PBE+U run on CdCaF4 (Cmmm, No. 65) finished: softest optical mode frequency at q = 0 (negative if unstable) = 51.28 cm^-1
PBEsol run on Ni2In3 (P-3m1, No. 164) (remark: doubtful: it includes the strain energy of another functional's geometry) finished: heat of formation = -0.19 eV per atom [measured: formation enthalpy = -104 kJ/mol (at 298 K)]
PBE run on Hf5SiN8 (I-4, No. 82) finished: average volume per atom = 13.1 Å³/atom
SevenNet-l3i5 (machine-learned potential) run on TaW6 (Fmmm), +2% biaxial strain in the (010) plane finished: total energy per atom referenced to zero strain = 13.80 meV/atom, mean biaxial stress (tension positive) = 6.632 GPa
PBEsol run on MgCdSn2O6 (R3) finished: calculated minimum direct energy gap = 1.624 eV
LDA run on boron nitride (BN) (P-6m2, No. 187), starting from the WC-type structure finished: average volume per atom = 5.7 Å³/atom [measured: BN (F-43m): volume = 5.91 Å³/atom (diffraction)]
PBE run on Ti3VC2N2 (R-3m, No. 166), uniaxial strain ε = -0.8% along [0001] finished: cell parameter a = 3.009 Å, unit-cell parameter c = 29.19 Å, theoretical density = 5.367 g cm⁻³, mean NN distance = 2.109 Å, min. C–1NN distance = 2.097 Å, d_max from C to its first coordination shell = 2.115 Å
PBE run on SrNi3In3 (Pmmn, No. 59) finished: max. atomic spin moment ms = 0.000 μ_B
r²SCAN run on HfNbVIrO8 (Pmmm, No. 47) finished: net spin moment = 0.08 μB per atom
WC run on CsPbClI2 (Pmmm, No. 47), pressure: 1 GPa finished: directionally averaged hole effective mass (harmonic mean) = 0.378 m_0
PBE+D3(BJ) run on NbMoS4 (P-6m2), +2% biaxial strain in the (0001) plane finished: perpendicular strain ε⊥ along the (0001) normal = -0.441 %
PW91 run on NiAs2O6 (P-31m), +2% biaxial strain in the (0001) plane, other dimensions held finished: net spin moment = 0.22 μB per atom
PBEsol run on FeNi3S8 (R-3, No. 148) finished: theoretical density = 4.947 g cm⁻³, mean NN distance = 2.177 Å, cell parameter a = 7.738 Å, unit-cell parameter c = 9.484 Å, mean bond length between the Ni site and its 6 nearest neighbours = 2.313 Å
LDA run on Ga2BiSb3Te9, 2D form, keeping the InGa2Sb3Te9 lattice (remark: doubtful: the gap is so narrow that the bands may be crossed or inverted) finished: calculated Eg = 0.13 eV
PBE run on Ta2HfN3 (P-6m2, No. 187), keeping the Ta2NbN3 lattice finished: N(E) within ~0.4 eV of EF = 0.328 states/eV per atom
PET-OMat-S (machine-learned potential) run on YGaN2 (R-3m) (remark: doubtful: the cell is unstable against strain in DFT) finished: elastic stiffness coefficient c11 = 286.2 GPa, elastic stiffness coefficient c12 = 134.1 GPa, elastic stiffness coefficient c13 = 87.23 GPa, elastic stiffness coefficient c33 = 316.9 GPa, elastic stiffness coefficient c44 = 51.28 GPa
vdW-DF2 run on hafnium oxide (HfO2) (C2/m, No. 12), (100) in-plane biaxial strain of -0.8% finished: directionally averaged hole effective mass (harmonic mean) = 3.468 m_0, total energy per atom referenced to zero strain = 1.516 meV/atom, mean biaxial stress (tension positive) = -2.009 GPa
PBEsol run on Fe2CoPd (Cmmm, No. 65) finished: cell parameter a = 5.527 Å, b-axis lattice constant = 12.96 Å, unit-cell parameter c = 2.701 Å, theoretical density = 9.513 g cm⁻³, mean NN distance = 2.430 Å, min. Fe–1NN distance = 2.256 Å
PBEsol run on BiAgO2 (P63/mmc, No. 194) finished: average volume per atom = 18.5 Å³/atom
PBE run on HfTi2CN2 (I4mm) finished: N(E) within ~0.2 eV of EF = 0.332 states/eV per atom, direction-averaged Drude plasma frequency = 5.612 eV, intraband plasma energy for polarisation parallel to the basal plane = 6.405 eV, c-axis unscreened plasma energy = 3.526 eV, orientationally averaged ρλ figure of merit = 9.992 10⁻¹⁶ Ω m², (ρλ)_ab = 7.963 10⁻¹⁶ Ω m²
PET-OMAD-S (machine-learned potential) run on InSbTe3 (Cm), at 0.5 GPa finished: average volume per atom = 34.7 Å³/atom
PBE run on zirconium carbide (ZrC) (P63mc, No. 186) finished: average volume per atom = 15.2 Å³/atom [measured: ZrC (Fm-3m): volume = 12.98 Å³/atom (298 K, diffraction)]
r²SCAN run on MgCd2SnS4 (P3m1) finished: conduction-band effective mass = 0.80 m_0
PBEsol+D3 run on 4H-silicon carbide (P63mc, No. 186) finished: calculated minimum direct energy gap = 3.332 eV [measured: SiC (cubic, F-43m): smallest direct gap = 6.0 eV (300 K)]